Computed values

Sn3HfO8 (Amm2) / PBEsol / heat of formation: -2.13 eV atom⁻¹
AlSc6B2Sb (P4/mmm) / PBEsol / heat of formation: -0.53 eV atom⁻¹
Pd5NiGe3 (Amm2) / WC / heat of formation: -0.50 eV atom⁻¹
Sn2HfTiO6 (Fm-3m) / LDA / heat of formation: -2.65 eV atom⁻¹
AlB6N4Sb3 (Cm) / AM05 / heat of formation: -0.45 eV atom⁻¹
ScSbSe2Te (P2/m) / rev-vdW-DF2 / heat of formation: -0.84 eV atom⁻¹
Pt2NbTe6 (C2/m) / PET-OMat-S (machine-learned potential) (remark: doubtful: it includes the strain energy of another functional's geometry) / heat of formation: -0.29 eV atom⁻¹
BiLiCl4 (C2/m) / optB88-vdW (remark: doubtful: it includes the strain energy of another functional's geometry) / heat of formation: -1.46 eV atom⁻¹
Ge3Sn2C3 (P3m1) / PET-OMat-S (machine-learned potential) / heat of formation: 0.40 eV atom⁻¹
PZT 50/50 (P4mm) / revPBE (remark: doubtful: it includes the strain energy of another functional's geometry) / heat of formation: -2.23 eV atom⁻¹
orthorhombic barium indate / RPBE (remark: doubtful: it includes the strain energy of another functional's geometry) / heat of formation: -1.86 eV atom⁻¹
rock salt titanium carbide / PBE / heat of formation: -0.93 eV atom⁻¹ [experimental value: formation enthalpy -184.5 kJ/mol, or -0.9561 eV/atom (298 K)]
LiAu (R-3m) / PBE+D3 (remark: doubtful: it includes the strain energy of another functional's geometry) / heat of formation: -0.36 eV atom⁻¹
rock salt boron phosphide / PBE / heat of formation: 0.64 eV atom⁻¹ [experimental value: BP (F-43m): formation enthalpy -115.5 kJ/mol (298 K, fluorine combustion calorimetry)]
Ac2ZnSn (Fm-3m) / MACE-MPA-0 (machine-learned potential) / heat of formation: -0.45 eV atom⁻¹
Ni3Co3FeMn (P-4m2) / PBEsol / heat of formation: -0.01 eV atom⁻¹
InCuSi (I4mm) / LDA (remark: doubtful: it includes the strain energy of another functional's geometry) / heat of formation: 0.25 eV atom⁻¹
Ti2HfO6 (P-3m1) / PBE / heat of formation: -2.93 eV atom⁻¹
GaIr4Zr2Sr2 (C2/m) / WC (remark: doubtful: it includes the strain energy of another functional's geometry) / heat of formation: -0.44 eV atom⁻¹
HgSiN2 (P-6m2) / LDA (remark: doubtful: it includes the strain energy of another functional's geometry) / heat of formation: 0.89 eV atom⁻¹
D019 Ti3Sn (P63/mmc) / PBE / heat of formation: -0.26 eV atom⁻¹
Y6ScGaN8 (C2/m) / PET-OMAD-S (machine-learned potential) / heat of formation: -1.63 eV atom⁻¹
Zn3Pt3Ge2 (R3m) / RPBE / heat of formation: -0.22 eV atom⁻¹
Mn2PBr (Cm) / PBE / heat of formation: -0.34 eV atom⁻¹